Simulation summary

Calculations on SrIr2S4 [P21/m] with a search for surface states (r2SCAN) (remark: may differ on a face or cut of like energy) yield a calculated band gap narrowing due to occupied surface states of 0.00 eV. With r2SCAN meta-GGA, we obtain for hexagonal ZnTiO$_3$ a modulus of rigidity of 63 GPa and an elastic modulus of 170 GPa. With r2SCAN+U, we obtain for BaCu$_2$O$_4$ [Cmmm] a modulus of rigidity of 28 GPa and an elastic modulus of 75 GPa. With r2SCAN meta-GGA, we obtain for a (100)-oriented surface of LiAg$_3$Te$_2$ [P2$_1$/c] a surface energy of 0.28 J/m^2. With r2SCAN meta-GGA, we obtain for a (111)-oriented surface of Co$_3$ZnN [Pm$\bar{3}$m] a vacuum work function of 5.24 eV. Calculations on Li$_3$Cd$_{28}$VSe$_{32}$ [R3m] with r2SCAN+rVV10 yield a calculated band gap of 0.78 eV. With r2SCAN+rVV10, we obtain for a (10$\bar{1}$0)-oriented surface of RaNbO$_3$ [P6$_3$/mmc] a surface energy of 1.45 J/m^2. With r2SCAN meta-GGA, we obtain for Dy$_2$CrO$_6$ [C2/c] a ρ of 7.18 g/cm3 and a decomposition energy (negative if stable) of -19 meV atom⁻¹. With r2SCAN meta-GGA, we obtain for Mn$_3$FeRh$_4$PdHg$_3$ [Pmm2] (remark: the magnetic order is undecided) a net spin moment of 1.47 μB/atom. Calculations on HfNb2C2 [R-3m] with DFT-LDA yield a bulk modulus B$_0$ of 245 GPa. With r2SCAN meta-GGA, we obtain for La$_3$Cu$_2$Sb$_4$ [I$\bar{4}$2d] a bulk modulus B$_0$ of 66 GPa. With HSE06 hybrid DFT, we obtain for alpha-PbO2-type SnO$_2$ a calculated band gap of 3.21 eV. When SnO2 (Pbcn) is measured, the band gap is 3.74 eV (film, optical transmission). With evGW0 from r2SCAN, we obtain for Ca$_2$Hf$_7$O$_{16}$ [R$\bar{3}$] an evGW0 direct band gap of 6.81 eV. With the study of a defect (r2SCAN, against HSE06's band edges), we obtain for interstitial H in HgBe2Te3 [I-4m2] a formation energy of the defect with the Fermi level at mid-gap, under growth conditions that favour it of 1.41 eV. Calculations on a (312)-oriented surface of Y$_3$Ni$_2$RhAs$_3$ [Cmcm] (treated as non-magnetic) with r2SCAN meta-GGA yield a surface energy of 1.23 J/m^2. Calculations on TmTi$_{31}$C$_{32}$ [C2/m] with r2SCAN meta-GGA yield a cell volume per atom of 10.3 Å3/atom. With r2SCAN meta-GGA, we obtain for AgF [P6$_3$/mmc] a formation enthalpy of -1.16 eV per atom. In experiments on AgF (NaCl type, Fm-3m), the formation enthalpy is -48.5 kcal/mol (298 K). Calculations on a (10$\bar{1}$1)-oriented surface of BiPdTe [P6$_3$/mmc] with r2SCAN+rVV10 (remark: perhaps lowered by a distortion) yield a surface energy of 0.17 J/m^2. With r2SCAN meta-GGA, we obtain for a (111)-oriented surface of cubic CaTa$_2$O$_6$ an ionization potential of 7.19 eV. With r2SCAN meta-GGA, we obtain for Sc$_3$Ta$_2$Pb$_2$B$_8$ [R$\bar{3}$m] a modulus of rigidity of 105 GPa and an elastic modulus of 250 GPa. Calculations on double perovskite La$_2$MgSnO$_6$ with r2SCAN+U yield a bulk modulus B$_0$ of 148 GPa. With HSE06 hybrid DFT, we obtain for MgZn$_3$O$_4$ [Cm] a formation enthalpy of -1.84 eV per atom. With r2SCAN meta-GGA, we obtain for Ga$_5$V$_4$O$_{16}$(PO$_4$)·H$_2$O [P1] an ε$_∞$ (r2SCAN) of 2.78. Calculations on Sr$_4$TiO$_6$ [R$\bar{3}$c] with r2SCAN meta-GGA yield a ρ of 5.04 g/cm3, a decomposition energy (negative if stable) of 60 meV atom⁻¹ and an energy of cohesion of 5.78 eV per atom. With r2SCAN+U+rVV10, we obtain for a (111)-oriented surface of VO(SO$_4$) [Cc] (remark: perhaps lowered by a distortion) a surface energy of 0.89 J/m^2. Calculations on BiSiTe$_3$ [R$\bar{3}$] with r2SCAN+rVV10 yield a modulus of rigidity of 13 GPa and an elastic modulus of 34 GPa. Calculations on Pt$_3$CuAu$_5$ [P31m] with r2SCAN meta-GGA yield a bulk modulus B$_0$ of 192 GPa. With r2SCANh, we obtain for BaRu$_2$Al$_5$ [C2/m] a calculated band gap of 0.00 eV. Calculations on HfZr$_4$Ge$_3$ [I4/mcm] with r2SCAN meta-GGA yield a formation enthalpy of -0.80 eV per atom. With r2SCAN meta-GGA, we obtain for a dilute Cu solute in W2Os [P42/mnm] an enthalpy of dissolution per Cu atom of 0.78 eV, a solution energy of Cu at the solubility limit of 0.78 eV, a lattice volume change per dissolved copper atom of -3.1 Å³ and a heat of solution at saturation minus that from the element of 0.00 eV. With optB86b-vdW, we obtain for NbTe$_2$ [Cmc2$_1$] a formation enthalpy of -0.46 eV per atom. Calculations on UZr3C4 [I4132] with r2SCAN meta-GGA yield a formation enthalpy of -0.84 eV per atom.